Computed values

At the PBE level, an isolated sheet of AgP2BiS6 (remark: without LO-TO splitting) shows a highest zone-center phonon frequency of 544 cm⁻¹.
According to PBE, SnGeBi4Te8 [C2/m] ((001)-plane biaxial strain: -1.5%) has a lattice constant a of 26.89 Å, a lattice constant b of 4.343 Å, a lattice constant c of 7.792 Å, a density of 7.522 g/cm³, a mean distance to the nearest neighbour of 3.052 Å and a shortest distance from Te to its first shell of neighbours of 3.000 Å.
At the PBE level, Ruddlesden–Popper Sr3Ti2O7 [I4/mmm] shows a calculated smallest direct gap of 2.194 eV.
According to PBE, AlLiS2 [R3m] (in the LiGaS2 lattice) has a mean distance to the nearest neighbour of 2.251 Å and a mean distance from the Al site to its 4 nearest neighbours of 2.342 Å.
At the PBE level, Co6TaGe6 [P6/mmm] (-1% axial strain in the [1-100] direction) shows a density of states within about 0.4 eV of the Fermi level of 0.768 states/eV per atom, an energy relative to the unstrained cell of 1.149 meV/atom and a uniaxial stress, positive in tension of -2.700 GPa.
According to WC, In2SbP [P-4m2] has a bulk modulus of 52 GPa.
According to PBEsol, CoMoZrSi2 [I-4m2] has a density of states within about 0.2 eV of the Fermi level of 0.968 states/eV per atom, a spin polarisation near the Fermi level of -28.11 % and a largest spin moment on one atom of 0.727 μB.
At the PBE level, Mg2GeO4 [P-3m1] ((0001)-plane biaxial strain: +1%) (remark: without LO-TO splitting) shows a highest zone-center phonon frequency of 745 cm⁻¹. Experiment gives unstrained Mg2GeO4 (Fd-3m) a highest zone-centre phonon of 777 cm⁻¹ (powder, Raman).
At the PBEsol level, Fe2PtPd [P4/mmm] (-1% biaxial strain in the (100) plane) shows a density of states within about 0.2 eV of the Fermi level of 0.620 states/eV per atom, a mean Fermi velocity of 4.289 10⁵ m/s, a spin polarisation near the Fermi level of -50.89 %, a largest spin moment on one atom of 2.907 μB, an energy relative to the unstrained cell of 2.816 meV/atom and a mean in-plane stress, positive in tension of -3.047 GPa.
At the PBEsol level, IrTiO4 [P2_1/c] (-1% axial strain in the [001] direction) shows a lattice constant a of 5.502 Å, a lattice constant b of 4.648 Å, a lattice constant c of 5.402 Å, a density of 8.018 g/cm³, a mean distance to the nearest neighbour of 1.941 Å and a shortest distance from O to its first shell of neighbours of 1.934 Å.
At the PBE level, Sn3CaBa2O9 [P4/mmm] (in the Ba2CaTi3O9 lattice) shows a hole mass (harmonic mean over directions) of 2.295 m_e.
At the PET-MAD-S 1.6 (machine-learned potential) level, NbTi [Cmmm] ((010)-plane biaxial strain: +2%) (remark: doubtful: it relaxed to a cell whose proportions differ from the given one's by over 8%) shows a volume of 18 Å³ per atom.
At the HSE06 level, an isolated sheet of InBiSe3 (+0.75% equibiaxial in-plane strain) shows a calculated band gap of 1.8 eV.
According to HSE06, HfSSe [P3m1] ((0001)-plane biaxial strain: +1.5%) has a calculated smallest direct gap of 2.369 eV.
At the PBE+D3(BJ) level, NbSnTiTe6 [Cm] shows a volume of 27 Å³ per atom.
At the PBEsol level, SnSi3 [R3m] (+3% axial strain in the [0001] direction) shows a mean transverse strain of -0.623 %.